According to PBE, tetragonal GeSiO4 [I4_1md, no. 109] has a formation energy from the elements of -2.08 eV per atom.

At the r2SCAN level, rhombohedral BiLiO3 [R-3c, no. 167] (remark: doubtful: it includes the strain energy of another functional's geometry) shows a formation energy from the elements of -1.34 eV per atom.

Measurements on the (001) surface of Fe (Im-3m) find a work function of 4.68 eV (bcc, single crystal, (001) face). According to r2SCAN, the (001) surface of bcc Fe [Im-3m] (8.5 Å film) has an E_vac − EF of 3.75 eV.

At the revPBE level, N substituting for C (next to 1 Si) in PbSiC2 [P3m1] (25% N) (remark: doubtful) shows a total spin moment ms of the cell of 0.178 μ_B and a maximum local spin moment of 0.027 μ_B.

According to PBEsol, neutral Co on the Ni site in orthorhombic NiCoSi4 [Pmmn, no. 59] (calculated in a cell of 24 atoms) has a density of electronic states g(E) within roughly 0.4 eV on either side of the Fermi level of 0.229 states/eV per atom.

According to LDA, the orthorhombic ZnCdO2(010) surface [Pmc2_1, no. 26] (6.1 Å slab) has an IP of 6.59 eV.

At the PBEsol level, an In substitutional on Ge in trigonal GeSi5 [P-3m1, no. 164] (1 out of 8) shows a lattice constant a of 3.857 Å, a lattice parameter c of 19.20 Å, a ⟨d⟩ from the doped site to its 4 NNs of 2.514 Å and a relative change in mean atomic volume of 0.884 %.

At the r2SCAN level, cubic W5Nb3 [Im-3m, no. 229] shows a calculated band gap of 0.00 eV.

At the LDA level, neutral Se on the S site (site 3 of 3) in monoclinic In4S5Se [C2, no. 5] (calculated in a cell of 40 atoms) shows a calculated highest occupied to lowest unoccupied eigenvalue gap of 0.176 eV.

At the HSE03 level, neutral Bi on the Sb site in a sheet of BiSnSbTe4 (calculated in a cell of 28 atoms) (remark: doubtful) shows an IP of 5.07 eV.

At the PBE0@PBE level, the (100) surface of GaPO4 [I-4] (4.9 Å film) shows an IP of 9.96 eV.

At the PBE level, a nanosheet of trigonal HfSSe [P3m1, no. 156] (3 layers thick) (remark: doubtful) shows an IP of 5.80 eV.

According to PBEsol, hexagonal Hf3As2S3 [P-62m, no. 189] has a density of electronic states g(E) within roughly 0.4 eV on either side of the Fermi level of 0.189 states/eV per atom.

According to HSE06, Cs2TiPCl [P-6m2] has a maximum local spin moment of 1.304 μ_B.

At the PBE+D3 level, tetragonal Cd2SeS [P-4m2, no. 115] shows an enthalpy of mixing ΔH_mix from the F-43m end members CdSe and CdS of 5.485 meV/atom.

According to rev-vdW-DF2, a N substitutional on O (4-fold site) in tetragonal PbZrBa2O6 [I4/m, no. 87] (with 8.33% nitrogen) has a total spin moment ms of the cell of 1 μ_B and a maximum local spin moment of 0.540 μ_B.

At the PBEsol level, orthorhombic WVSi4 [Cmmm, no. 65] shows a volume of 13.1 Å³/atom.

According to PBEsol, the monoclinic GeSi2N4(010) surface [P2_1/m, no. 11] (7.4 Å slab) has an IP of 5.89 eV.

According to revTPSS, orthorhombic VTiSrBaO6 [Pmmm, no. 47] (remark: doubtful: the smearing may have much effect on the result) has a magnetic moment per atom of 0.10 μB/atom.

At the PET-MAD-S 1.6 (machine-learned potential) level, the tetragonal Zr3CN2(001) surface [I4/mmm, no. 139] (13.8 Å slab) shows a surface energy σ of 1.29 J/m^2.

In experiments on CsH2PO4 (P21/m), a = 7.912, b = 6.383, c = 4.882 Å (295 K, on the paper's own axes). At the PBEsol level, monoclinic CsH2PO4 [P2_1/m, no. 11] shows a lattice constant a of 4.874 Å, a unit-cell parameter b of 6.260 Å and a lattice parameter c of 7.814 Å.

At the PBE+D3(BJ) level, neutral Sn on the Ti site (next to 6 S) in trigonal Sn2Ti2S7Se [P3m1, no. 156] (36-atom supercell, referenced to the pure elements) shows a formation energy E_f of 2.89 eV.

According to LDA, In substituting for Sn (site 2 of 2) in ZrTiSn2S8 [P3m1] (1 in 6) (remark: doubtful: the moment doesn't fit the electron count, so bands are partly filled on this k-mesh) has a total spin moment ms of the cell of 0.783 μ_B and a maximum local spin moment of 0.107 μ_B.

According to HSE06@PBE, a neutral Nb-on-Ta antisite in TaNbO5 [Pmm2] (28-atom cell) has a calculated largest eigenvalue gap in the neighborhood of the Fermi level of 3.983 eV and a calculated highest occupied to lowest unoccupied eigenvalue gap of 3.983 eV.

At the PBEsol+D3(BJ) level, trigonal Cd5ZnO6 [P31m, no. 157] (remark: doubtful: it includes the strain energy of another functional's geometry) shows a formation energy from the elements of -1.06 eV per atom.

According to r²SCAN+rVV10, tetragonal TiNbSr2O6 [P4/mmm, no. 123] (remark: doubtful: it includes the strain energy of another functional's geometry) has a formation energy from the elements of -3.40 eV per atom.

At the PBEsol level, a neutral O vacancy (next to 2 Ta) in tetragonal TaCu2LaBa2O8 [P4/mmm, no. 123] (calculated in a cell of 28 atoms) shows a density of electronic states g(E) within roughly 0.4 eV on either side of the Fermi level of 0.146 states/eV per atom.

At the HSE06@PBE level, the rhombohedral Al2CTe(11-20) surface [R3m, no. 160] (11.0 Å slab) shows a calculated band gap of 1.35 eV.

At the r2SCAN level, the (10-10) surface of TiCrP [P-62m] (11.1 Å film) (remark: doubtful) shows a density of electronic states g(E) within roughly 0.2 eV on either side of the Fermi level of 0.708 states/eV per atom.

At the PBE level, hexagonal Ta2AsP [P-6m2, no. 187] (remark: without LO-TO splitting) shows a maximum zone-center phonon frequency (no LO-TO splitting) of 366 cm⁻¹.

As measured, TiFe2 (P63/mmc) has a volume of 13.00 Å³/atom (diffraction). At the LDA level, C14 Laves phase TiFe2 [P63/mmc] shows a volume of 11.5 Å³/atom.

According to PET-OMat-S (machine-learned potential), GeC3 [P-4m2] has a VRH shear modulus G of 207.1 GPa, a polycrystalline Young's modulus (Hill) of 485.9 GPa, a Poisson's ratio νH in the Hill approximation of 0.173, a longitudinal wave velocity of the polycrystalline aggregate of 10.06 km/s, a transverse wave speed cT in a polycrystalline solid of 6.329 km/s and a ΘD (elastic) of 1008 K.